DFT results

* Hf(CN2)2 in Pbcn: r²SCAN mean atomic volume 16.1 Å^3/atom
* ScNi5 in F-43m: r²SCAN mean atomic volume 12.2 Å^3/atom [lab value: ScNi5 (P6/mmm): volume 12.34 Å³/atom (diffraction)]
* Ti4CO in R-3m: r²SCAN mean atomic volume 12.8 Å^3/atom
* GaBa2N in Cmcm: r²SCAN mean atomic volume 28.5 Å^3/atom
* 2H-niobium disulfide: r2SCAN+rVV10 mean atomic volume 19.9 Å^3/atom
* Cu2GeTe2S in Cc: r2SCAN+rVV10 mean atomic volume 23.4 Å^3/atom
* Au3Sr7 in P6_3mc: r²SCAN mean atomic volume 38.5 Å^3/atom [lab value: volume 38.00 Å³/atom (diffraction)]
* Hf2ZrN2 in P-3c1: r²SCAN mean atomic volume 14.0 Å^3/atom
* CuY2S in Cmcm: r²SCAN mean atomic volume 21.6 Å^3/atom
* HfSc16Ge15O56 in R-3m: r²SCAN mean atomic volume 10.2 Å^3/atom
* Li4PtIn in P6/mmm: r²SCAN mean atomic volume 15.5 Å^3/atom
* TaTiSbO6 in Cc: HSE mean atomic volume 12.3 Å^3/atom
* SnTe in F-43m, no spin: HSEsol mean atomic volume 44.6 Å^3/atom [lab value: SnTe (Fm-3m): volume 31.45 Å³/atom (diffraction)]
* Sr2BaO3 in P-3m1: HSE mean atomic volume 18.4 Å^3/atom
* SnPbO2 in Pmmn: r2SCAN+rVV10 mean atomic volume 20.8 Å^3/atom
* CoHo2C in P6_3/mmc: r²SCAN mean atomic volume 18.7 Å^3/atom
* Y3Zr4N8 in C2/m: r²SCAN mean atomic volume 13.8 Å^3/atom
* Ag18FeN6Se5O18 in P3: r²SCAN mean atomic volume 14.7 Å^3/atom
* Mg16PoSe8S7 in I-42m, ISPIN = 1: r2SCANh mean atomic volume 25.1 Å^3/atom
* iron diboride in Pnma: r2SCAN+rVV10 mean atomic volume 7.0 Å^3/atom [lab value: FeB2 (P6/mmm): volume 8.12 Å³/atom (diffraction)]
* CdGaAsS in Pca21: r2SCAN+rVV10 mean atomic volume 23.6 Å^3/atom
* Zr6ON5 in C2/m: r²SCAN mean atomic volume 12.1 Å^3/atom
* Ta3RuLu12O28 in C2: r²SCAN mean atomic volume 12.7 Å^3/atom
* Si2CN4 in C2: r2SCAN+rVV10 mean atomic volume 12.7 Å^3/atom
* AlNiTh in P-62m: r²SCAN mean atomic volume 19.3 Å^3/atom
* Ga3Fe14Y2C2 in C2/m: r²SCAN mean atomic volume 13.2 Å^3/atom
* Ti8O2N3 in C2/m: r²SCAN mean atomic volume 11.4 Å^3/atom
* HfSc4SiN4 in R-3m: r²SCAN mean atomic volume 12.8 Å^3/atom
* cubic sodium sulfide: r2SCAN+rVV10 mean atomic volume 22.7 Å^3/atom [lab value: volume 23.39 Å³/atom (diffraction)]
* Ruddlesden-Popper Ba2SnO4 in I4/mmm: HSE mean atomic volume 16.3 Å^3/atom [lab value: volume 16.17 Å³/atom (diffraction)]
* Ga31LuO48 in R3: B3LYP mean atomic volume 10.0 Å^3/atom
* SnNi8Zn7O16 in R-3m: HSE mean atomic volume 9.8 Å^3/atom